Calculated properties

## delafossite CuInO2 (R-3m), +1.12% shear strain between [0001] and [11-20]
DFT (r2SCAN) results
CBM effective mass: 0.51 m₀

## NbSi3C4 (R3m, No. 160)
vdW-DF3-opt2 results
electronic DOS in a window of about ±0.2 eV centered on the Fermi energy: 0.392 states/eV per atom

## C4H4N8O2 (P21/c, No. 14), uniaxial strain ε = +2.4% along [001]
rVV10 results
atomic volume: 10 Å3/atom
experimental value: unstrained C4H4N8O2 (P21/c): volume 10.03 Å³/atom (153 K, diffraction)

## Mn2Fe3Al4 (P-3m1), at 12 GPa
PBEsol+DMFT results
largest local d moment surviving at long times in the paramagnet: 1.554 μB
largest instantaneous d-shell magnetic moment: 2.330 μB
quasiparticle mass renormalisation: 2.731